Computed values

| Crystal | Symmetry | Case | lab value | Functional | Result |
|---|---|---|---|---|---|
| Mn$_2$SbAs | Pnma, no. 62 | - | - | r²SCAN | formation energy -0.3 eV/atom |
| AlMo$_3$O$_6$ | R$\bar{3}$, no. 148 | - | - | r2SCAN+U | formation energy -2.3 eV/atom |
| AgGaGeSe$_4$ | I$\bar{4}$, no. 82 | - | - | r²SCAN | electronic permittivity by r2SCAN 7.26 |
| TlFeBr$_2$F | I4/mmm, no. 139 | - | - | r²SCAN | formation energy -1.2 eV/atom |
| V$_2$Be$_2$CN$_2$ | R$\bar{3}$m, no. 166 | - | - | r2SCAN+rVV10 | formation energy -0.9 eV/atom |
| CaBe$_2$N$_2$ | P$\bar{3}$m1, no. 164 | compare: structure | CaBe2N2 (I4/mcm): volume 10.64 Å³/atom (diffraction) | RPBE | volume in RPBE 9.47 Å³ per atom; formation energy in RPBE -0.847 eV per atom |
| Ac$_2$MgFeO$_6$ | C2/m, no. 12 | - | - | r2SCAN+U | net magnetic moment 0.4 μB/atom |
| NiS3 | P1 | - | - | GGA-PBE | density 2.63 g/cm³; energy above competing phases 31 meV/atom; cohesive energy 3.68 eV/atom |
| LaYCu$_2$Te$_4$ | P$\bar{3}$m1, no. 164 | - | - | HSEsol | volume 28 Å³/atom |
| NbCoGa$_8$ | Pm$\bar{3}$m, no. 221 | - | - | r²SCAN | formation energy -0.1 eV/atom |
| LaMnO3 | Imma | - | LaMnO3 (Pnma): formation enthalpy -1425 kJ/mol (298.15 K, experimental standard enthalpy) | r²SCAN | formation energy -3.0 eV/atom |
| Mn2FeO6 | P2 | - | - | r2SCAN+U | largest atomic moment 3.96 μB; magnetisation 0.65 T; lead of parallel spins over the best other order -30 meV per magnetic atom |
| Fe3VO6 | Pna21 | - | - | r2SCAN+U | net magnetic moment 0.0 μB/atom |
| BaMnS2 | P4/nmm | - | - | r2SCAN+rVV10 | formation energy -1.8 eV/atom |
| Y$_2$Zn$_3$N$_4$ | P3m1, no. 156 | - | - | r²SCAN | calculated band gap 1.2 eV |
| CsN$_3$ | C2/m, no. 12 | - | CsN3 (tetragonal, I4/mcm): formation enthalpy -20 kJ/mol, or -0.0518 eV/atom | r²SCAN | formation energy -0.2 eV/atom |
| LiCuO | P4/mmm, no. 123 | - | - | r2SCAN+rVV10 | density 4.74 g/cm³; energy above competing phases 114 meV/atom; cohesive energy 4.06 eV/atom |
| Pt$_2$HfGa | P6$_3$/mmc, no. 194 | - | - | r²SCAN | net magnetic moment 0.0 μB/atom |
| LaMg$_2$Ag | R$\bar{3}$m, no. 166 | - | - | r²SCAN | volume 25 Å³/atom |
| Ba2Ca3Fe2H13 | R3m | - | - | r²SCAN | volume 13 Å³/atom |
| RbInH2 | Cmcm | gap: HSE06, wavelength: 589, thickness: 500 | - | r²SCAN | calculated Kane energy of the transition across the least direct gap 8.00 eV |
| TiFeSi | Ima2 | no spin | TiFeSi (ordered Fe2P-type superstructure, orthorhombic, Ima2): density 5.57 g/cm³ (directly measured density) | r²SCAN | density 5.76 g/cm³; cohesive energy 5.25 eV/atom; states at Fermi level 0.37 per eV per atom |
| Rb$_2$C$_6$I | P$\bar{3}$m1, no. 164 | - | - | rev-vdW-DF2 | density 3.56 g/cm³; energy above competing phases 34 meV/atom; states at Fermi level 0.28 per eV per atom |
| LiTi$_2$Cl$_6$ | P$\bar{1}$, no. 2 | - | - | r2SCAN+rVV10 | formation energy -2.0 eV/atom |